DFT results

In₄B₂AsP₅ in No. 8
functional: hybrid DFT (HSE06)
calculated band gap: 0.88 eV

SrRu₂As₂ in No. 139, (100) facet, film thickness 6.3 Å
functional: DFT (LDA)
calculated band gap: 0.00 eV
measured: bulk SrRu2As2 (I4/mmm): band gap 0 eV (a metal, no gap)

ordered In₀.₅Al₀.₅P in No. 160, (11-20) facet, film thickness 4.0 Å
functional: DFT (r2SCAN)
calculated band gap: 2.40 eV
measured: In0.5Al0.5P (alloy, F-43m): smallest direct gap 2.69 eV (film, 5 K)

ordered K₁.₅Na₀.₅Te in No. 115
functional: HSEsol
calculated band gap: 2.73 eV

HfSiO₄ in No. 141
functional: hybrid DFT (HSE06)
calculated band gap: 7.28 eV
measured: HfSiO4 (amorphous): band gap 6.0 eV

Ti₂CN in No. 164, (10-10) facet, film thickness 10.4 Å
functional: RPBE
calculated band gap: 0.00 eV

GaAl₂As₃ in No. 156, (11-20) facet, film thickness 6.0 Å
functional: HSE06@PBE
calculated band gap: 0.86 eV

CrN in No. 187, (11-20) facet, film thickness 8.0 Å
functional: r2SCAN+rVV10
calculated band gap: 0.00 eV